Computed values

monoclinic Sr3Ga2As4 (space group C2/m, no. 12), +1% [010] uniaxial strain / HSE (remark: doubtful) / theoretical energy band gap: 0.30 eV
monoclinic BaCuBiS3 (space group P21/m, no. 11), +1.5% [010] uniaxial strain / GW (G₀W₀@r²SCAN) / theoretical energy band gap: 1.39 eV
trigonal VMo2 (space group P-3m1, no. 164) / PBEsol+DMFT / theoretical energy band gap: 0.00 eV
tetragonal Sc2Cu2S5 (space group P42/m, no. 84) / HSE / theoretical energy band gap: 0.00 eV
Nb11Ru (space group Immm) / SOGGA / theoretical energy band gap: 0.00 eV
MnPd2Ga (space group Fm-3m) / OFR2 / theoretical energy band gap: 0.00 eV
Hf3ZrSe3Te5 (space group P3m1), at 4 GPa / r²SCAN+D3(BJ) / theoretical energy band gap: 0.00 eV
trigonal HfTa2S2Se4 (space group P3m1, no. 156), (0001) in-plane biaxial strain of +3% / LDA / theoretical energy band gap: 0.00 eV
triclinic In2GaBNP3 (space group P1, no. 1) / evGW@r²SCAN / theoretical energy band gap: 0.70 eV
triclinic C16H2Br2F10N4 (space group P-1, no. 2), at 2 GPa / GW (G₀W₀@HSE06) / theoretical energy band gap: 4.45 eV
rhombohedral S / DSH / theoretical energy band gap: 4.25 eV; vs measured: S (orthorhombic, Fddd): band gap 2.6 eV
monoclinic Ac4SiGeI4 (space group P2/m, no. 10), (001) in-plane biaxial strain of +2.4% / B1WC / theoretical energy band gap: 1.11 eV
MoSn3S2Se6 (space group P3m1) / HSE / theoretical energy band gap: 0.00 eV
rhombohedral CuPS2 (space group R3m, no. 160) / LDA / theoretical energy band gap: 0.00 eV
hexagonal Fe3Sn (space group P63/mmc, no. 194), (10-10) in-plane biaxial strain of +1% / HSE / theoretical energy band gap: 0.00 eV
SrHfS3 (space group I4/mcm) / HSE / theoretical energy band gap: 2.05 eV
orthorhombic Cu2CdGeSe4 (space group Aem2, no. 39) / r²SCAN / theoretical energy band gap: 0.00 eV; vs measured: Cu2CdGeSe4 (I-42m): band gap 1.14 eV (powder, external quantum efficiency edge)
A15 V3Ge (space group Pm-3n, no. 223), +0.5% [110] uniaxial strain / HSE / theoretical energy band gap: 0.00 eV; vs measured: unstrained V3Ge (Pm-3n): band gap 0 eV (a metal, no gap)
monoclinic YScN2 (space group C2/m, no. 12), -4.5% [010] uniaxial strain / GGA-PBEsol / theoretical energy band gap: 0.00 eV
triclinic C4H6N4O3Se2 (space group P-1, no. 2), at 3 GPa / SCAN+rVV10 / theoretical energy band gap: 3.20 eV
trigonal Cs6OSe2 (space group P-3m1, no. 164) / r²SCAN0 / theoretical energy band gap: 3.67 eV
orthorhombic HfTiSi4 (space group F222, no. 22), (001) in-plane biaxial strain of -2.4% / r²SCAN / theoretical energy band gap: 0.00 eV
W4Ru5Ag (space group C2/m), on the lattice of Nb4Ru5Ag / GGA-PBEsol / theoretical energy band gap: 0.00 eV
monoclinic BaSrCdLaTe4 (space group P2/m, no. 10) / rSCAN / theoretical energy band gap: 0.00 eV